We ran DFT-r2SCAN on AuHg2InS4 (Pmn2_1) and found that its enthalpy of formation is -0.34 eV atom⁻¹.
When V3B2 (P4/mbm) (+1.6% biaxial strain in the (001) plane, other dimensions held) is calculated with DFT-r2SCAN, the real part of the complex refractive index at 589 nm is 3.614.
When Y3Ni4Pb4 (Immm) (on the lattice of Y3Ni4Ge4) is calculated with DFT-r2SCAN, the mean nearest-neighbour distance is 2.579 Å and the average distance from the Pb site to its first coordination shell is 2.694 Å.
When B2Al2AsSb3 (Fmm2) is calculated with DFT-PBEsol (remark: without LO-TO splitting), the maximum zone-center phonon frequency (no LO-TO splitting) is 546 cm^-1.
We ran WC on ZrPo (P63/mmc) and found that its enthalpy of formation is -0.24 eV atom⁻¹.
When Nb2Se3 (P21/m) (+2.4% biaxial strain in the (100) plane) is calculated with MACE-MPA-0 (machine-learned potential), the average volume per atom is 21.7 Å3/atom. As measured, unstrained Nb2Se3 (P21/m) has a volume of 20.02 Å³/atom (diffraction).
When Sr2BiAsO2Te3 (Cm) is calculated with mTASK (remark: doubtful), the CBM effective mass is 0.34 m0.
We ran DFT-PBEsol on MnNi6Mg (P-6m2) and found that its average volume per atom is 11.2 Å3/atom.
When TaPt2Pd (Pmmn) (+1.6% biaxial strain in the (001) plane) is calculated with DFT-PBEsol, the density of states within about 0.2 eV of the Fermi energy is 0.458 states/eV per atom, the total energy per atom referenced to zero strain is 10.96 meV/atom and the mean biaxial stress (tension positive) is 6.991 GPa.
We ran DFT-r2SCAN on Ti4FeCo3 (P4/mmm) and found that its net spin moment is 0.34 μB per atom.
When La3Ru2Sn3 (C2/m) is calculated with PET-OMat-S (machine-learned potential), the average volume per atom is 26.3 Å3/atom.
When ZrB12 (Fm-3m) is calculated with DFT (LDA), the enthalpy of formation is -0.23 eV atom⁻¹.
When ZrTiSe4 (P2/m) (-2% (001) biaxial strain) is calculated with r2SCAN+rVV10, the density of states within about 0.2 eV of the Fermi energy is 0.117 states/eV per atom.
We ran PET-MAD-S 1.6 (machine-learned potential) on gamma-ZrH (+0.8% (001) biaxial strain) and found that its average volume per atom is 13.3 Å3/atom. Experimentally, unstrained ZrH (P42/mmc) has a volume of 13.01 Å³/atom (diffraction).
When body-centered cubic Ar is calculated with DFT (LDA) (remark: doubtful), the hole effective mass mh* harmonically averaged over directions is 1.850 m0.
When AuAgCl6 (P312) (+1.5% (0001) biaxial strain) is calculated with DFT-HSE06, the calculated bandgap energy is 1.26 eV.
When Pt2Ni3TiAl6 (Amm2) (uniaxial strain ∥ [100]: +2.25%) is calculated with SevenNet-0 (machine-learned potential) (remark: doubtful: it relaxed to a cell whose proportions differ from the given one's by over 8%), the total energy per atom referenced to zero strain is 1.460 meV/atom and the uniaxial stress (tension positive) is 1.359 GPa.
We ran DFT-PBEsol on Ir6NiRu (Cmmm) (-1.2% (001) biaxial strain) and found that its calculated bandgap energy is 0.00 eV.
When W3VS6Se2 (P3m1) (at 2 GPa) is calculated with HSE03, the highest spin moment of any atom is 0.975 Bohr magnetons.
We ran DFT-PBEsol on Pt3AgCd2 (P4/mmm) and found that its elastic modulus C33 is 217.9 GPa, its elastic modulus C44 is 75.49 GPa, its Poisson's ratio (Voigt–Reuss–Hill average) is 0.358, its polycrystalline P-wave velocity is 4.022 km s⁻¹, its transverse acoustic velocity vT in polycrystalline form is 1.893 km s⁻¹ and its Debye characteristic temperature from elastic data is 249.9 K.
We ran DFT-r2SCAN on CuAl3P2S2 (P-4m2) (at the lattice parameters of CuAl3P2Se2) and found that its arithmetic mean of the Voigt and Reuss shear moduli is 41.93 GPa, its aggregate Young's modulus Y (VRH) is 102.3 GPa, its elastic modulus C11 is 131.8 GPa, its elastic modulus C12 is 15.77 GPa and its elastic modulus C13 is 39.43 GPa.
We ran DSH on KSiO2H (Cmcm) (at the lattice parameters of KCO2H) and found that its calculated bandgap energy is 5.14 eV.
When Ag2CdSiSe3Te (Cm) (external pressure of 0.5 GPa) is calculated with DFT-HSE06, the average volume per atom is 27.0 Å3/atom.
We ran rMS-RPBEl on Sr2TeSe2 (I4/mmm) (external pressure of 2 GPa) and found that its average volume per atom is 30.6 Å3/atom.
When CaIn2Sb (P4/mmm) (at 3 GPa) is calculated with DFT-r2SCAN, the calculated density is 6.427 g/cm^3 and the volume change is -6.819 %.
We ran HSEsol on CsRbNa2SeS (Pm) (remark: doubtful: it includes the strain energy of another functional's geometry) and found that its energy relative to the Imm2 ordering is -0.332 meV/atom.
We ran DFT-r2SCAN on SnSi4 (I4_1/amd) (at the lattice parameters of GeSi4) and found that its mean nearest-neighbour distance is 2.340 Å and its average distance from the Sn site to its 4 nearest neighbors is 2.477 Å.
We ran PET-OMat-S (machine-learned potential) on Na2InAlS4 (I-4) and found that its elastic modulus C44 is 20.04 GPa, its Poisson's ratio (Voigt–Reuss–Hill average) is 0.333, its polycrystalline P-wave velocity is 4.367 km s⁻¹, its transverse acoustic velocity vT in polycrystalline form is 2.185 km s⁻¹ and its Debye characteristic temperature from elastic data is 248.6 K.
We ran r2SCAN0 on GaB4As3PSb (P1) (at 6 GPa) and found that its calculated Eg^dir is 3.188 eV.
When VRe (R-3m) is calculated with PET-OMat-S (machine-learned potential), the energy relative to the Imma phase is 352.3 meV/atom.
We ran PET-OMat-S+D3(BJ) (machine-learned potential) on Rb2SeCl4Br2 (I4/mmm) and found that its enthalpy of formation is -1.38 eV atom⁻¹.
We ran DFT-PBEsol on Fe3Rh2 (P4/mmm) and found that its enthalpy of formation is 0.03 eV atom⁻¹.